Calculated properties

Crystal	Space group	Case	Functional	Remark	Result	experimental value
Cu2ZnBr4	#121	(101) surface plane, 10.0-Å-thick slab	r2SCAN	-	surface energy 0.12 J/m2	-
NbMo3S2Se6	P-6m2	-	rVV10	-	density of states within about 0.4 eV of the Fermi level 0.215 states/eV per atom	-
Au3Zn5Cu3	#8	-	r²SCAN+SOC	doubtful: it includes the strain energy of another functional's geometry	energy of mixing from Au3Cu8 and Au3Zn8 in the C2/m structure -53.69 meV/atom	-
RhCoPt2	#166	-	BEEF-vdW	-	density of states within about 0.2 eV of the Fermi level 1.405 states/eV per atom; mean Fermi velocity 3.361 10⁵ m/s; spin polarisation near the Fermi level -13.76 %; largest spin moment on one atom 1.892 μB	-
TiCo6Si6	#162	Ga dopant on a Si site (GaSi) (site 1 of 3), 1 out of 18	TM	doubtful	net spin moment of the cell 2.134 μB	-
La2BiO2	#139	Sr dopant on a Bi site (SrBi), 1 out of 5	HSE06	-	density of states within about 0.4 eV of the Fermi level 0.023 states/eV per atom	-
BaSrCrO4	#11	(110) surface plane, 8.0-Å-thick slab	HSE06	-	surface energy 0.57 J/m2	-
KYSiS4	#4	-	r2SCAN	-	energy of formation -1.66 eV/atom	-
Nb2Mo3S7Se3	#8	two-dimensional structure, 1L nanosheet	SOGGA	doubtful	ionization energy 5.87 eV	-
FeZn	#123	-	r2SCAN	-	density of states within about 0.2 eV of the Fermi level 0.395 states/eV per atom; mean Fermi velocity 5.943 10⁵ m/s; spin polarisation near the Fermi level -36.23 %; largest spin moment on one atom 2.739 μB	-
CaYNi4Si4	#65	Au dopant on a Ni site (AuNi), 1 out of 12	PBEsol	-	density of states within about 0.4 eV of the Fermi level 0.613 states/eV per atom	-
CsRbBr2F2	#63	-	PET-MAD-S 1.6 (machine-learned potential)	-	energy of formation -2.05 eV/atom	-
Cd2CuP2O8	#2	-	HSE06	-	volume 12.8 Å³/atom	volume 12.51 Å³/atom (295 K, diffraction)
Nb5Ir4Pd	#123	(101) surface plane, 11.2-Å-thick slab	HSE06	-	work function 4.01 eV	-
Ca2ScOsO6	P21/c	(010) surface, 5.6 Å film	PBEsol	not the ground state	net moment 0.30 μB/atom	-
stannite Cu2HgSiTe4	-	Zn dopant on a Si site (ZnSi), 1 out of 4	r2SCAN	-	lattice constant a 6.118 Å; lattice constant c 11.99 Å; mean distance from the doped site to its 4 nearest neighbours 2.609 Å; change in volume per atom 0.100 %	-